First-principles data

When ZnSn [No. 187] is calculated with HSE06, the calculated band gap Eg is 0.00 eV.

We ran HISS on CaAuB [No. 187] (in the unit cell of CaIrB) and found that its calculated band gap Eg is 0.00 eV.

When YCo2Ge2 [No. 139] ((001) in-plane biaxial strain of +3%) is calculated with HSE06, the calculated band gap Eg is 0.00 eV.

When Na2LaBiS4 [No. 10] is calculated with HSE06, the calculated band gap Eg is 2.57 eV.

We ran revTPSS on VNi [No. 123] and found that its calculated band gap Eg is 0.00 eV.

We ran DD-PBE0 on YSc2In2N5 [No. 8] ((001) biaxial strain, ε∥ = +4.5%, ε⊥ = 0) and found that its calculated band gap Eg is 1.97 eV.

When fluorite ceria ((001) in-plane biaxial strain of +2%) is calculated with HSE06, the calculated band gap Eg is 3.30 eV. Experiment gives unstrained CeO2 (Fm-3m) a band gap of 3.19 eV.

We ran HSE06 on A15 V3Ga [Pm-3n] and found that its calculated band gap Eg is 0.00 eV. In experiments on V3Ga (Pm-3n), the band gap is 0 eV (β, Cr3Si type, a metal, no gap).

We ran HSE06 on CoPdSi [No. 129] and found that its calculated band gap Eg is 0.00 eV.

We ran HISS on Mg2Sc2MoWO8 [No. 12] (remark: not the ground state) and found that its calculated band gap Eg is 2.89 eV.

We ran HSE06 on Ag2HgGeSSe3 [No. 8] ((001) biaxial strain, ε∥ = +1%, ε⊥ = 0) and found that its calculated band gap Eg is 0.70 eV.

We ran LDA on CaPd2GeSi [No. 107] and found that its calculated band gap Eg is 0.00 eV.

When CaSc2O4 (calcium scandate) [No. 227] is calculated with r²SCAN0, the calculated band gap Eg is 6.70 eV.

When LaInOSe2 [No. 39] is calculated with AM05, the calculated band gap Eg is 0.95 eV.

We ran GW (G0W0 from r²SCAN) on n = 2 Ruddlesden–Popper Sr3Ti2O7 ([100]–[001] shear strain: +2.25%) and found that its calculated band gap Eg is 3.73 eV. As measured, unstrained Sr3Ti2O7 (I4/mmm) has a band gap of 3.44 eV (powder, 295 K, diffuse reflectance).

When AgHg2AlSe4 [No. 121] is calculated with GW (G0W0 from HSE06), the calculated band gap Eg is 1.15 eV.

We ran optB86b-vdW on Ge2BiSbSe5 [No. 8] (+0.5% [100] uniaxial strain) and found that its calculated band gap Eg is 0.17 eV.

We ran MS2 on GeSe (germanium selenide) [No. 139] (pressure: 2 GPa) and found that its calculated band gap Eg is 0.00 eV. Measurements on GeSe (orthorhombic, Pnma) at ambient pressure find a band gap of 1.1 eV (indirect).

When alpha-zinc pyrovanadate (uniaxially strained by -1.5% along [001], zero transverse strain) is calculated with r²SCAN0, the calculated band gap Eg is 5.24 eV.

We ran HSE12s on Nb2Pd [No. 69] ((100) in-plane biaxial strain of +1%) and found that its calculated band gap Eg is 0.00 eV.

We ran vdW-DF2 on Al2NP [P3m1] (at 7.5 GPa) and found that its calculated band gap Eg is 0.00 eV.

When LaZn2HgSi [No. 42] is calculated with HSE06, the calculated band gap Eg is 0.00 eV.

We ran PBEsol on Li2ZnSiS4 [No. 31] and found that its calculated band gap Eg is 2.83 eV. Experimentally, Li2ZnSiS4 (orthorhombic) has a band gap of 3.9 eV.

We ran HSE06 on Au2Te2Se [No. 12] and found that its calculated band gap Eg is 0.00 eV.